barium iron tantalate (#225) / HISS (remark: not the ground state; without LO-TO splitting) / highest-frequency Γ mode without LO–TO splitting: 837 cm-1
CaMgAsO4F (C2/c) / GGA-PBEsol (remark: without LO-TO splitting) / highest-frequency Γ mode without LO–TO splitting: 837 cm-1
HgZn3SeTe3 (#160), external pressure of 3 GPa / vdW-DF2 (remark: without LO-TO splitting) / highest-frequency Γ mode without LO–TO splitting: 204 cm-1
Ge6SiC (#160), uniaxial [0001] strain of -0.5% / GGA-PBEsol (remark: without LO-TO splitting) / highest-frequency Γ mode without LO–TO splitting: 733 cm-1
YZn3Ru2 (#65), in the YZn3Co2 lattice / GGA-PBEsol (remark: without LO-TO splitting) / highest-frequency Γ mode without LO–TO splitting: 338 cm-1
Mg3Rh3Ge (R-3m) / HSE06 (remark: without LO-TO splitting) / highest-frequency Γ mode without LO–TO splitting: 384 cm-1
MgHfCoGa (F-43m), on the lattice of MgHfRhGa / r²SCAN (remark: without LO-TO splitting) / highest-frequency Γ mode without LO–TO splitting: 269 cm-1
Zn4SSe3 (#156) / r²SCAN (remark: without LO-TO splitting) / highest-frequency Γ mode without LO–TO splitting: 316 cm-1
AlBN2 (#115), +1% isotropic strain within the (001) plane / r²SCAN (remark: without LO-TO splitting) / highest-frequency Γ mode without LO–TO splitting: 1071 cm-1
K2HgSnSe4 (I-42m), +3% biaxial strain in the (001) plane, other dimensions held / GGA-PBEsol (remark: without LO-TO splitting) / highest-frequency Γ mode without LO–TO splitting: 230 cm-1
LaCuSb (#109) / MACE-MPA-0 (machine-learned potential) (remark: without LO-TO splitting) / highest-frequency Γ mode without LO–TO splitting: 193 cm-1
Mn2CdGe (#107) / GGA-PBEsol (remark: without LO-TO splitting) / highest-frequency Γ mode without LO–TO splitting: 380 cm-1
delta-Al3Ni2, uniaxial [11-20] strain of -1% / MACE-MPA-0 (machine-learned potential) (remark: without LO-TO splitting) / highest-frequency Γ mode without LO–TO splitting: 362 cm-1
RbNaAu4P2 (#82) / r²SCAN (remark: without LO-TO splitting) / highest-frequency Γ mode without LO–TO splitting: 467 cm-1
Rb2TlI3 (#71), biaxially strained by +1.5% in the (001) plane, cell otherwise fixed / LDA (remark: without LO-TO splitting) / highest-frequency Γ mode without LO–TO splitting: 91 cm-1
Cs2Al2As2S (C2/m) / r²SCAN (remark: without LO-TO splitting) / highest-frequency Γ mode without LO–TO splitting: 403 cm-1
In2Ga5P6Sb (#160) / GGA-PBEsol (remark: without LO-TO splitting) / highest-frequency Γ mode without LO–TO splitting: 368 cm-1
NaIF (#139) / GGA-PBEsol (remark: without LO-TO splitting) / highest-frequency Γ mode without LO–TO splitting: 338 cm-1
BaSrAs2 (#187) / vdW-DF3-opt1 (remark: without LO-TO splitting) / highest-frequency Γ mode without LO–TO splitting: 195 cm-1
MgNiO2 (I41/amd), +1% biaxial strain in the (001) plane / GGA-PBEsol (remark: not the ground state; without LO-TO splitting) / highest-frequency Γ mode without LO–TO splitting: 485 cm-1
AlBiCl6 (P312) / r2SCAN+D3(BJ) (remark: without LO-TO splitting) / highest-frequency Γ mode without LO–TO splitting: 349 cm-1
zinc(II) sulfide (#156), +2% isotropic strain within the (10-10) plane / Stillinger-Weber (force field) (remark: without LO-TO splitting) / highest-frequency Γ mode without LO–TO splitting: 467 cm-1; vs experiment: unstrained ZnS (F-43m): highest zone-centre phonon = 277 cm⁻¹ (Raman scattering at room temperature)
cubic antiperovskite Ca3SnO / PET-OMAD-S (machine-learned potential) (remark: without LO-TO splitting) / highest-frequency Γ mode without LO–TO splitting: 289 cm-1
HgCd4SeTe4 (#160) / SevenNet-l3i5 (machine-learned potential) (remark: without LO-TO splitting) / highest-frequency Γ mode without LO–TO splitting: 165 cm-1
NaAg2Cl3 (Immm) / SevenNet-l3i5 (machine-learned potential) (remark: without LO-TO splitting) / highest-frequency Γ mode without LO–TO splitting: 243 cm-1
Sr2AuO4 (#139), in the Sr2CuO4 lattice / HISS (remark: without LO-TO splitting) / highest-frequency Γ mode without LO–TO splitting: 936 cm-1
ScGaAl2N4 (Cmmm) / PET-OMAD-S (machine-learned potential) (remark: without LO-TO splitting) / highest-frequency Γ mode without LO–TO splitting: 736 cm-1
Zr2Co2FeNi (C2/m) / SevenNet-0 (machine-learned potential) (remark: without LO-TO splitting) / highest-frequency Γ mode without LO–TO splitting: 252 cm-1
CdZn4S5 (#160) / PET-OMAD-S (machine-learned potential) (remark: without LO-TO splitting) / highest-frequency Γ mode without LO–TO splitting: 349 cm-1
hexagonal InGaO3, +2.25% [0001]/[11-20] shear strain / r2SCAN+D4 (remark: without LO-TO splitting) / highest-frequency Γ mode without LO–TO splitting: 682 cm-1
CdPtSn2O6 (#65), external pressure of 1.5 GPa / PET-OMat-S (machine-learned potential) (remark: without LO-TO splitting) / highest-frequency Γ mode without LO–TO splitting: 686 cm-1
Al2PAs (#26), uniaxial [100] strain of +1.5% / r²SCAN (remark: without LO-TO splitting) / highest-frequency Γ mode without LO–TO splitting: 425 cm-1